Calculated properties

According to r2SCANh, Li4Sr3Ge2N6 in C2/m has an ε(0) of 19.8.
At the r2SCANh level, scheelite-type barium molybdate shows an ε(0) of 9.2. When BaMoO4 (I41/a) is measured, the static permittivity is 9.84 (microwave dielectric measurement).
According to r2SCAN+U, with HSE06's ε∞, triclinic CaLaFeSbO6 in P1 has an ε(0) of 17.5.
According to hybrid DFT (HSE06), rhombohedral SrCa2(PO4)2 in R-3 has an ε(0) of 15.0.
At the r2SCAN+rVV10 level, SrMgF4 in Cmc21 shows an ε(0) of 9.9.
At the r2SCANh level, YBiO4 in P21/c shows an ε(0) of 18.0.
At the DFT (r2SCAN) level, CdGeN2 in Pna21 shows an ε(0) of 11.4.
At the r2SCAN+rVV10, with PBEsol+U's ε∞ level, Cs2MnSnTe4 in Fddd shows an ε(0) of 9.9.